DFT results

When ordered Cd$_{0.8}$Hg$_{0.2}$Te (#82) is calculated with MACE-MPA-0 (machine-learned potential), the shear modulus (Hill average) is 12.32 GPa, the Young's modulus (Hill average) is 32.95 GPa, the elastic constant C11 is 46.94 GPa, the elastic constant C12 is 25.01 GPa, the elastic constant C13 is 29.10 GPa and the elastic constant C33 is 43.02 GPa.

When IrRu$_{3}$O$_{8}$ (#65) is calculated with MACE-MPA-0 (machine-learned potential), the shear modulus (Hill average) is 79.16 GPa and the Young's modulus (Hill average) is 214.1 GPa.

We ran rigid-ion Morse (force field) on Zn$_{4}$GeSiO$_{8}$ (#82) and found that its shear modulus (Hill average) is 41.31 GPa, its Young's modulus (Hill average) is 112.6 GPa, its elastic constant C11 is 158.1 GPa, its elastic constant C12 is 109.5 GPa, its elastic constant C13 is 132.6 GPa and its elastic constant C33 is 196.3 GPa.

When PtRu3Ge2Si2 (Amm2) is calculated with MACE-MPA-0 (machine-learned potential), the shear modulus (Hill average) is 69.73 GPa, the Young's modulus (Hill average) is 184.0 GPa, the Poisson's ratio (Hill average) is 0.320, the longitudinal speed of sound in a polycrystal is 5.079 km/s, the transverse speed of sound in a polycrystal is 2.616 km/s and the elastic Debye temperature is 359.7 K.

When Y$_{3}$AlO$_{6}$ (#146) is calculated with DFT (r2SCAN), the shear modulus (Hill average) is 73.16 GPa, the Young's modulus (Hill average) is 189.7 GPa, the elastic constant C11 is 303.0 GPa, the elastic constant C12 is 149.0 GPa and the elastic constant C13 is 95.10 GPa.

When YGa$_{3}$N$_{4}$ (#221) is calculated with SevenNet-0 (machine-learned potential), the shear modulus (Hill average) is 102.0 GPa, the Young's modulus (Hill average) is 262.0 GPa, the elastic constant C11 is 328.3 GPa, the elastic constant C12 is 139.3 GPa, the elastic constant C44 is 107.3 GPa and the Poisson's ratio (Hill average) is 0.284.

When Al$_{4}$P$_{2}$AsSb (#25) is calculated with SevenNet-l3i5 (machine-learned potential), the shear modulus (Hill average) is 31.46 GPa, the Young's modulus (Hill average) is 81.43 GPa, the Poisson's ratio (Hill average) is 0.294, the Vickers hardness (empirical estimate) is 4.751 GPa, the longitudinal speed of sound in a polycrystal is 5.791 km/s and the transverse speed of sound in a polycrystal is 3.128 km/s.

We ran SevenNet-0 (machine-learned potential) on Hf3ZrSe8 (Pmm2) and found that its shear modulus (Hill average) is 17.19 GPa, its Young's modulus (Hill average) is 48.68 GPa, its Poisson's ratio (Hill average) is 0.416, its longitudinal speed of sound in a polycrystal is 4.020 km/s, its transverse speed of sound in a polycrystal is 1.525 km/s and its elastic Debye temperature is 179.7 K.

We ran MACE-MPA-0 (machine-learned potential) on GeSi$_{6}$C$_{6}$Sn (#160) and found that its shear modulus (Hill average) is 81.83 GPa, its Young's modulus (Hill average) is 209.3 GPa, its elastic constant C11 is 281.5 GPa, its elastic constant C12 is 89.99 GPa, its elastic constant C13 is 101.5 GPa and its elastic constant C33 is 271.3 GPa.

When BaZnBiF (#129) is calculated with PET-MAD-S 1.6+D3(BJ) (machine-learned potential) (remark: doubtful: the cell is unstable against strain in DFT), the shear modulus (Hill average) is 20.83 GPa, the Young's modulus (Hill average) is 53.20 GPa, the elastic constant C11 is 96.41 GPa, the elastic constant C12 is 14.65 GPa, the elastic constant C13 is 29.65 GPa and the elastic constant C33 is 40.46 GPa.

When AuCd (#221) (at the lattice parameters of AuZn) is calculated with PET-OMat-S (machine-learned potential), the shear modulus (Hill average) is 36.02 GPa, the Young's modulus (Hill average) is 102.9 GPa, the elastic constant C11 is 242.5 GPa, the elastic constant C12 is 234.9 GPa, the elastic constant C44 is 102.7 GPa and the Poisson's ratio (Hill average) is 0.428.

When Ba$_{2}$TiSnO$_{6}$ (#225) is calculated with MACE-MPA-0 (machine-learned potential), the shear modulus (Hill average) is 92.74 GPa, the Young's modulus (Hill average) is 229.0 GPa, the elastic constant C11 is 255.3 GPa, the elastic constant C12 is 88.10 GPa, the elastic constant C44 is 99.39 GPa and the Poisson's ratio (Hill average) is 0.235.

We ran MACE-MPA-0+D3(BJ) (machine-learned potential) on MgZnO2 (R-3m) and found that its shear modulus (Hill average) is 84.61 GPa, its Young's modulus (Hill average) is 217.6 GPa and its energy relative to the Cm structure is -14.18 meV/atom.

We ran PET-OMat-S (machine-learned potential) on MnCoPt$_{3}$Pd$_{3}$ (#115) and found that its shear modulus (Hill average) is 66.19 GPa, its Young's modulus (Hill average) is 176.1 GPa, its elastic constant C11 is 225.6 GPa, its elastic constant C12 is 145.3 GPa, its elastic constant C13 is 146.5 GPa and its elastic constant C33 is 227.7 GPa.

We ran PET-OMAD-S (machine-learned potential) on Li2AuCuCd4 (R3m) and found that its shear modulus (Hill average) is 18.26 GPa, its Young's modulus (Hill average) is 50.01 GPa, its elastic constant C11 is 116.1 GPa, its elastic constant C12 is 47.29 GPa, its elastic constant C13 is 28.76 GPa and its elastic constant C33 is 132.2 GPa.

When NbGe (Fm-3m) is calculated with PET-MAD-S 1.6 (machine-learned potential), the shear modulus (Hill average) is 38.45 GPa, the Young's modulus (Hill average) is 104.5 GPa, the elastic constant C11 is 324.3 GPa, the elastic constant C12 is 23.28 GPa, the elastic constant C44 is 7.55 GPa and the Poisson's ratio (Hill average) is 0.359.

When ScNbSn$_{4}$ (#97) is calculated with PET-OMat-S (machine-learned potential), the shear modulus (Hill average) is 31.68 GPa, the Young's modulus (Hill average) is 81.10 GPa, the elastic constant C11 is 101.1 GPa, the elastic constant C12 is 65.20 GPa, the elastic constant C13 is 25.39 GPa and the elastic constant C33 is 120.6 GPa.

We ran Stillinger-Weber (force field) on CdHgSeTe (#156) and found that its shear modulus (Hill average) is 20.36 GPa, its Young's modulus (Hill average) is 53.35 GPa, its elastic constant C11 is 74.37 GPa, its elastic constant C12 is 33.23 GPa, its elastic constant C13 is 31.48 GPa and its elastic constant C33 is 80.96 GPa.

We ran PET-MAD-S 1.6 (machine-learned potential) on Na2LiAs3S6 (P2/m) and found that its shear modulus (Hill average) is 36.84 GPa, its Young's modulus (Hill average) is 92.61 GPa, its Poisson's ratio (Hill average) is 0.257, its longitudinal speed of sound in a polycrystal is 5.612 km/s, its transverse speed of sound in a polycrystal is 3.210 km/s and its elastic Debye temperature is 403.7 K.

We ran DFT (PBEsol) on CsHgF$_{3}$ (#221) (at the lattice parameters of CsPbF$_{3}$) and found that its shear modulus (Hill average) is 11.90 GPa, its Young's modulus (Hill average) is 30.71 GPa, its elastic constant C11 is 39.76 GPa, its elastic constant C12 is 16.68 GPa and its elastic constant C44 is 12.15 GPa.

When chalcopyrite CuGaS$_{2}$ is calculated with PET-MAD-S 1.6 (machine-learned potential), the shear modulus (Hill average) is 33.23 GPa, the Young's modulus (Hill average) is 87.36 GPa, the elastic constant C11 is 104.6 GPa, the elastic constant C12 is 64.58 GPa, the elastic constant C13 is 65.85 GPa and the elastic constant C33 is 104.8 GPa.

We ran r²SCAN+rVV10 on GaAlNP (#156) and found that its shear modulus (Hill average) is 57.42 GPa, its Young's modulus (Hill average) is 148.0 GPa, its elastic constant C11 is 179.6 GPa, its elastic constant C12 is 85.01 GPa, its elastic constant C13 is 63.59 GPa and its elastic constant C33 is 280.3 GPa.

When YPS$_{4}$ (#82) is calculated with PET-OMAD-S (machine-learned potential) (remark: doubtful: the cell is unstable against strain in DFT), the shear modulus (Hill average) is 17.02 GPa, the Young's modulus (Hill average) is 43.22 GPa, the elastic constant C11 is 69.00 GPa, the elastic constant C12 is 18.07 GPa, the elastic constant C13 is 21.03 GPa and the elastic constant C33 is 35.55 GPa.

We ran SevenNet-l3i5 (machine-learned potential) on HfZr$_{2}$TiN$_{4}$ (#25) and found that its shear modulus (Hill average) is 126.9 GPa, its Young's modulus (Hill average) is 325.8 GPa, its Poisson's ratio (Hill average) is 0.283, its longitudinal speed of sound in a polycrystal is 7.076 km/s, its transverse speed of sound in a polycrystal is 3.890 km/s and its elastic Debye temperature is 571.9 K.

When Cd$_{3}$AsBi (#67) is calculated with PET-MAD-S 1.6 (machine-learned potential), the shear modulus (Hill average) is 9.84 GPa and the Young's modulus (Hill average) is 27.13 GPa.

When CdSc$_{2}$O$_{4}$ (#227) is calculated with MACE-MPA-0 (machine-learned potential), the shear modulus (Hill average) is 50.41 GPa, the Young's modulus (Hill average) is 134.2 GPa, the elastic constant C11 is 171.4 GPa, the elastic constant C12 is 112.9 GPa, the elastic constant C44 is 72.58 GPa and the Poisson's ratio (Hill average) is 0.331.

We ran GFN1-xTB (tight binding) on InGa$_{5}$P$_{6}$ (#156) and found that its shear modulus (Hill average) is 35.69 GPa, its Young's modulus (Hill average) is 91.76 GPa, its elastic constant C11 is 120.2 GPa, its elastic constant C12 is 52.03 GPa, its elastic constant C13 is 36.39 GPa and its elastic constant C33 is 152.0 GPa.

When Pb$_{2}$Sn$_{4}$SSe$_{5}$ (#8) is calculated with MACE-MPA-0 (machine-learned potential), the shear modulus (Hill average) is 19.46 GPa, the Young's modulus (Hill average) is 50.90 GPa, the Poisson's ratio (Hill average) is 0.308, the longitudinal speed of sound in a polycrystal is 3.288 km/s, the transverse speed of sound in a polycrystal is 1.733 km/s and the elastic Debye temperature is 189.7 K.

When trigonal Te is calculated with DFT (PBE), the shear modulus (Hill average) is 14.89 GPa, the Young's modulus (Hill average) is 36.05 GPa, the elastic constant C11 is 28.83 GPa, the elastic constant C12 is 6.67 GPa and the elastic constant C13 is 19.93 GPa. When it is measured, the shear modulus is 16 GPa (trigonal), the Young's modulus is 43 GPa (trigonal), the C11 is 34.4 GPa (trigonal, single crystal, 298 K), the C12 is 9.1 GPa (single crystal) and the C13 is 25.7 GPa (single crystal).

We ran PET-OMat-S (machine-learned potential) on Ga7P3Sb4 (Imm2) and found that its shear modulus (Hill average) is 33.43 GPa and its Young's modulus (Hill average) is 83.27 GPa.

When CdHg$_{4}$ZnTe$_{6}$ (#8) is calculated with Stillinger-Weber (force field), the shear modulus (Hill average) is 16.28 GPa, the Young's modulus (Hill average) is 43.50 GPa, the Poisson's ratio (Hill average) is 0.336, the longitudinal speed of sound in a polycrystal is 2.990 km/s, the transverse speed of sound in a polycrystal is 1.487 km/s and the elastic Debye temperature is 155.2 K.

We ran DFT-LDA on NbP (#109) and found that its shear modulus (Hill average) is 112.5 GPa, its Young's modulus (Hill average) is 286.6 GPa, its elastic constant C11 is 354.9 GPa, its elastic constant C12 is 181.3 GPa, its elastic constant C13 is 135.0 GPa and its elastic constant C33 is 303.0 GPa. In the lab, NbP (I41md) shows a C11 of 350 GPa (tetragonal non-centrosymmetric, single crystal, 77 K, ultrasound pulse-echo) and a C33 of 280 GPa (tetragonal, 1.8 K, ultrasound pulse-echo with density).